Compound	Space group	System	Theory	Bulk modulus [GPa]	expt.
MoPd₃	I4/mmm	-	PET-MAD-S 1.6 (machine-learned potential)	188	-
Ta₃V	Fm-3m	-	PBEsol	202	-
HfZr₂NbN₄	P-6m2	-	PBEsol	284	-
hexagonal TaSi₂	-	-	PBEsol	198	bulk modulus = 192.5 GPa (295 K, resonant ultrasound spectroscopy)
Ru	-	-	PBEsol	349	bulk modulus = 320.8 GPa (298 K, isothermal)
ScInAlN₃	P3m1	uniaxial strain ε = +3% along [0001]	PBEsol	195	-
Cd2SSe	P3m1	-	PET-OMAD-S (machine-learned potential)	55	-
rock-salt CsCl	Fm-3m	-	PBE	12	CsCl (Pm-3m): bulk modulus = 18.3 GPa (single crystal, 293 K, from single-crystal elastic constants)
Na₂In₂Se₃S	Cm	-	PBEsol	44	-
rock-salt LaS	Fm-3m	-	PBEsol	90	bulk modulus = 89 GPa
Mo₂RhAl₅	P4/mmm	-	PET-OMat-S (machine-learned potential)	154	-
HfWN	P3m1	-	r2SCAN	262	-
LaSe	Fm-3m	at the lattice parameters of LaS	r2SCAN	116	unstrained LaSe (Fm-3m): bulk modulus = 74 GPa (powder, synchrotron X-ray diffraction in a diamond anvil cell)
NbC	P6₃/mmc	at the lattice parameters of NbN	PBEsol	382	NbC (Fm-3m): bulk modulus = 281 GPa (powder, synchrotron X-ray diffraction in a diamond anvil cell to 38 GPa)
TaMo₂	I4/mmm	-	PBEsol	260	-
full-Heusler ScNi₂In	-	-	PET-OMAD-S (machine-learned potential)	128	-